crystal  space group  case  method  remark  result  measured
CaTlInPbBr6  R3  -  PBEsol  doubtful  electron effective mass m* 0.80 m0  -
Cd4SnSe5  I4/mmm  -0.75% uniaxial strain along [110]  BEEF-vdW  -  V/N 25.1 A^3/atom  -
SrMnO3  R-3c  no spin  LDA  doubtful: it includes the strain energy of another functional's geometry  energy difference ΔE with respect to the ferromagnetically initialised state 402.7 meV per Mn atom  -
C2H7NS  Cc  -  RPA@r2SCAN  -  formation energy from the elements -0.16 eV atom⁻¹  -
C2H7N3O2  P-1  at 2 GPa  HSEsol  -  calculated minimum direct band gap 5.026 eV  -
KNiRhCl6  P-31m  -  LDA  -  maximum local spin moment 1.212 μ_B  -
MnMo7  P4/mmm  -  SevenNet-l3i5 (machine-learned potential)  -  V/N 15.5 A^3/atom  -
bcc Ar  Im-3m  -  rVV10  -  calculated minimum direct band gap 8.283 eV  Ar (Fm-3m): band gap 14.2 eV (exciton series limit in absorption and reflection)
BaSr2Mg3O6  C2  +1.5% shear strain between [100] and [010]  HSE12s  -  electron effective mass m* 0.43 m0  -
Ni3Sb4  C2/m  -  MACE-MPA-0 (machine-learned potential)  -  V/N 19.2 A^3/atom  -
CsLi2Br3  P-4m2  -  SevenNet-0 (machine-learned potential)  -  formation energy from the elements -1.72 eV atom⁻¹  -
Sn3Ge2  Cm  +1.2% shear strain between [100] and [010]  HSEsol  -  calculated energy gap 0.00 eV  -
W2VSe4Te2  P3m1  -  HSE06+D3(BJ)  -  maximum local spin moment 1.444 μ_B  -
BaLaPd2As2  P-3m1  -  r2SCAN  -  V/N 24.3 A^3/atom  -
TiWCSi  R3m  -1.2% biaxial strain in the (0001) plane  PET-MAD-S 1.6 (machine-learned potential)  -  strain-induced change in total energy 2.981 meV/atom; average in-plane stress (tensile positive) -2.968 GPa  -
TiW2CrN4  P3m1  -2.4% biaxial strain in the (0001) plane  r2SCAN  -  lattice strain perpendicular to the (0001) planes 1.100 %  -
NiMn2TiO6  R3  -  r2SCAN  -  elastic constant C44 78.54 GPa; maximum local spin moment 4.125 μ_B; polycrystalline Poisson's ratio ν (Hill average) 0.306; v_L (polycrystal) 7.704 km s⁻¹; aggregate shear-wave velocity V_S 4.075 km s⁻¹; elastic Debye temperature θ_D 630.1 K  -
ScNi3B2  P6/mmm  -  PET-OMat-S (machine-learned potential)  -  formation energy from the elements -0.50 eV atom⁻¹  -
Rb2CdGeSe4  I-4  -  LDA  -  formation energy from the elements -0.76 eV atom⁻¹  -
CdZn2O3  I-4m2  -  GW (G₀W₀@PBE)  -  calculated minimum direct band gap 0.899 eV  -
CrVHfN3  P3m1  -  PBEsol  -  formation energy from the elements -1.14 eV atom⁻¹  -
TaPtSi  Pnma  -0.75% biaxial strain in the (001) plane  r2SCAN  -  V/N 15.0 A^3/atom  -
BaCrF6  Fm-3m  -  r2SCAN  -  density ρ 2.933 g/cm³; nearest-neighbor distance averaged over all atoms 1.920 Å; unit cell dimension a 8.824 Å; average distance from the Ba site to its 6 nearest neighbors 2.587 Å  -
Co3AlS4  I-42m  -  PBEsol  -  density of states within about 0.2 eV of the Fermi energy 0.929 states/eV per atom; spin polarisation in the vicinity of the Fermi level -6.67 %; maximum local spin moment 0.964 μ_B  -
RuO3  R-3c  -  PBEsol  -  formation energy from the elements -0.80 eV atom⁻¹  -
Co5Cu2Ag7  P4/mmm  -  r2SCAN  -  density of states within about 0.4 eV of the Fermi energy 0.491 states/eV per atom; spin polarisation in the vicinity of the Fermi level -53.18 %; maximum local spin moment 2.033 μ_B  -
C17H22B10  P-1  at 2 GPa  PBE0  -  calculated minimum direct band gap 3.420 eV  -
Ta2Se3  P21/m  +0.75% biaxial strain in the (100) plane  AM05  -  density of states within about 0.2 eV of the Fermi energy 0.451 states/eV per atom  -
ordered VRhGa0.5Al0.5  P-6m2  -  MACE-MPA-0 (machine-learned potential)  -  Hill shear modulus 34.09 GPa; Young's modulus (Voigt–Reuss–Hill average) 95.92 GPa; elastic constant C11 268.6 GPa; elastic constant C12 166.8 GPa; elastic constant C13 88.98 GPa; elastic constant C33 316.2 GPa  -
Ga2B3N5  Cm  -  r2SCAN  -  electron effective mass m* 0.44 m0  -
CO2  R-3c  at 4 GPa  rVV10  -  V/N 11.5 A^3/atom  CO2 (Pa-3) at ambient pressure: volume 14.82 Å³/atom (150 K, diffraction)
Mn4Fe3Al  Immm  -  PBEsol+DMFT  -  largest screened d-shell local moment in the paramagnetic phase 2.155 μ_B; largest instantaneous d-shell moment m_inst 2.502 μ_B  -